{"compound": "tetragonal BaZn2GeAl", "space_group": "I4mm, no. 107", "method": "PBEsol", "ρλ figure of merit for basal-plane transport [10⁻¹⁶ Ω m²]": 17.32, "ρλ product along [001] [10⁻¹⁶ Ω m²]": 20.27, "Poisson's ratio (Voigt–Reuss–Hill average)": 0.232, "longitudinal sound velocity vl (polycrystalline) [km/s]": 4.354, "speed of sound (shear waves, polycrystal) [km/s]": 2.573, "θD from elastic constants [K]": 306.4}
{"compound": "cubic Cs2CaGeCl6", "space_group": "Fm-3m, no. 225", "method": "PBEsol", "remark": "without LO-TO splitting", "ω_max(Γ) [1/cm]": 270}
{"compound": "Ti2N", "space_group": "R-3m", "system": "at 8 GPa", "method": "r2SCAN", "density of electronic states g(E) within roughly 0.2 eV on either side of the Fermi level [states/eV per atom]": 0.784, "mean Fermi speed [10⁵ m/s]": 3.121}
{"compound": "orthorhombic BaInAl2Ge", "space_group": "Imm2, no. 44", "method": "r2SCAN", "electron-phonon mass enhancement parameter λ": 0.457, "mean free path of electrons at 300 K [nm]": 7.580}
{"compound": "tetragonal Ga2S2Te", "space_group": "I4_1md, no. 109", "method": "PBEsol", "static dielectric constant ε0": 9.6}
{"compound": "cubic Co2AlSi", "space_group": "Fm-3m, no. 225", "method": "vdW-DF2", "softest optical mode frequency at q = 0 (negative if unstable) [1/cm]": 208.3}
{"compound": "spinel magnesium orthogermanate", "system": "under uniaxial strain of +3% in the [001] direction", "method": "HISS", "remark": "without LO-TO splitting", "ω_max(Γ) [1/cm]": 806, "measured": "unstrained Mg2GeO4 (Fd-3m): highest zone-centre phonon = 777 cm⁻¹ (powder, Raman)"}
{"compound": "tetragonal K2ScH5", "space_group": "P4/mmm, no. 123", "method": "LDA", "calculated electronic band gap [eV]": 1.74}
{"compound": "tetragonal MoAl", "space_group": "P4/nmm, no. 129", "method": "WC", "V/N [Å³/atom]": 15.2}
{"compound": "zinc blende beryllium selenide", "system": "at p = 20 GPa", "method": "r2SCAN+D4", "static dielectric constant ε0": 6.8}
{"compound": "tetragonal SrAg2Ge2", "space_group": "I4/mmm, no. 139", "method": "AM05", "V/N [Å³/atom]": 20.9, "measured": "volume = 21.49 Å³/atom (diffraction)"}
{"compound": "orthorhombic TaIrRhNi", "space_group": "Pmmm, no. 47", "method": "HSE06", "density of electronic states g(E) within roughly 0.2 eV on either side of the Fermi level [states/eV per atom]": 0.557, "mean Fermi speed [10⁵ m/s]": 3.812}
{"compound": "tetragonal VWRh6", "space_group": "P4/mmm, no. 123", "method": "PET-MAD-S 1.6 (machine-learned potential)", "C44 [GPa]": 172.6, "Poisson's ratio (Voigt–Reuss–Hill average)": 0.259, "longitudinal sound velocity vl (polycrystalline) [km/s]": 5.852, "speed of sound (shear waves, polycrystal) [km/s]": 3.339, "θD from elastic constants [K]": 461.0}
{"compound": "As2O2Se", "space_group": "I4/mmm", "method": "N12", "E_form [eV atom⁻¹]": -0.48}
{"compound": "tetragonal Be2Zn3S4Se", "space_group": "I-4m2, no. 119", "method": "PBEsol", "remark": "without LO-TO splitting", "ω_max(Γ) [1/cm]": 590}
{"compound": "tetragonal Li2AlH5", "space_group": "P4/mmm, no. 123", "method": "vdW-DF3-opt1", "V/N [Å³/atom]": 9.9}